Simulation summary

HSEsol predicts that chalcopyrite AgGaS2 (space group I-42d, No. 122) has a static k value of 8. In experiments on it, the static permittivity is 8.37 (chalcopyrite).

r2SCAN gives double perovskite Ba2MgWO6 (space group Fm-3m) a static k value of 20. Measurements on Ba2MgWO6 (Fm-3m) find a static permittivity of 19 (complex perovskite, at microwave frequency).

PBE+D3 predicts that rocksalt PbSe has a static k value of 146. When it is measured, the static permittivity is 203 (rocksalt, 300 K).

r2SCAN gives B2 TlBr a static k value of 56. Experiment gives it a static permittivity of 29.8 (table mostly at 300 K).

PBE gives perovskite KMgF3 (space group Pm-3m) a static k value of 7. When KMgF3 (Pm-3m) is measured, the static permittivity is 5.98.

revPBE+D3 predicts that cristobalite-type BPO4 has a static k value of 5.

r2SCAN0 gives NaI (space group Fm-3m, No. 225) a static k value of 7. Experimentally, NaI (Fm-3m) has a static permittivity of 7.26 (NaCl type, infrared reflectivity oscillator fit).

PBE+D3 gives aragonite CaCO3 a static k value of 10. In the lab, CaCO3 (Pnma) shows a static permittivity of 8.67 (aragonite, at 1 MHz).

revPBE+D3 predicts that Dy3Ga5O12 (space group Ia-3d, No. 230) has a static k value of 14. Experiment gives Dy3Ga5O12 (Ia-3d) a static permittivity of 12.15 (ceramic, at 14.6 GHz).

revPBE gives antifluorite Mg2Ge (space group Fm-3m) a static k value of 25. Measurements on it find a static permittivity of 21.7.

PBE+D3 gives galena (PbS) (space group Fm-3m, No. 225) a static k value of 141. Experimentally, it has a static permittivity of 175 (cubic).

HSE06 gives lawrencite (FeCl2) (space group R-3m, No. 166) a static k value of 6.

B3LYP predicts that inverse spinel CuFe2O4 (space group Imma, No. 74) has a static k value of 19. In experiments on CuFe2O4 (I41/amd), the static permittivity is 8.65 (298 K, real part, at 6.6 cm wavelength, slowly cooled).

PBE0 predicts that orthorhombic perovskite LaGaO3 has a static k value of 26. Experiment gives it a static permittivity of 25 (orthorhombic, at 1 MHz).

B3LYP predicts that rutile MnF2 (space group P42/mnm) has a static k value of 8.

HSE06+D3 predicts that rocksalt KCl has a static k value of 5. In the lab, it shows a static permittivity of 4.7 (sylvite).

PBE0 predicts that double perovskite Ba2EuSbO6 has a static k value of 23. Experiment gives Ba2EuSbO6 (Fm-3m) a static permittivity of 16.3 (at 1 MHz).

PBEsol predicts that CaGa2O4 (space group Pna21, No. 33) has a static k value of 13. In the lab, CaGa2O4 (phase not stated) shows a static permittivity of 10.6 (ceramic, microwave frequency, sintered at 1275 C).

r2SCAN+D4 gives BaGa2Si2O8 (space group C2/c, No. 15) a static k value of 8. When BaGa2Si2O8 (phase not stated) is measured, the static permittivity is 7.6 (ceramic, at microwave frequency).

r2SCANh gives monoclinic LaPO4 a static k value of 12. Experimentally, it has a static permittivity of 11.1 (ceramic, at microwave frequency).

HSE06+D3 predicts that BaNd2CuO5 (space group P4/mbm) has a static k value of 19. As measured, it has a static permittivity of 22.1 (ceramic, microwave frequency).

r2SCAN gives gamma-CuBr (space group F-43m, No. 216) a static k value of 7. In experiments on it, the static permittivity is 7.9 (γ, 298 K).

r2SCAN+rVV10 gives 6H-Ba3ZnSb2O9 a static k value of 18. In the lab, it shows a static permittivity of 13 (ceramic, at 7.7 GHz).

revPBE+D3 gives zincblende ZnSe (space group F-43m, No. 216) a static k value of 10. Measurements on ZnSe (F-43m) find a static permittivity of 9.2 (300 K).

r2SCAN gives rocksalt RbF a static k value of 6. Measurements on it find a static permittivity of 6.5 (NaCl structure, 300 K).

r2SCANh gives cubic BN a static k value of 7. Experimentally, BN (F-43m) has a static permittivity of 7.1 (300 K, infrared reflectivity).

r2SCAN predicts that tetragonal KN3 (space group I4/mcm, No. 140) has a static k value of 5. Experimentally, KN3 (I4/mcm) has a static permittivity of 6.9.

PBEsol+U predicts that CdCl2-type NiI2 (remark: on the crystal relaxed again in that, with a U of 6.2 eV on Ni) has a static k value of 8. Experimentally, NiI2 (R-3m) has a static permittivity of 6.2 (along c, infrared reflectivity).

PBEsol gives La2Ti2O7 (space group P21) a static k value of 58. As measured, it has a static permittivity of 46 (perovskite layer, ceramic, 298 K, textured, free (unclamped)).

LDA gives thenardite (Na2SO4) (space group Fddd, No. 70) a static k value of 5. Experimentally, it has a static permittivity of 7.9 (298 K).

PBE0 gives Ag6Mo10O33 (space group P-1) (remark: it relaxed far from the starting structure) a static k value of 14. When it is measured, the static permittivity is 14 (ceramic, microwave, sintered at 500 C).

HSE06+D3 gives alpha-TeO2 (space group P41212) a static k value of 20. In the lab, it shows a static permittivity of 23.4 (single crystal, 298 K).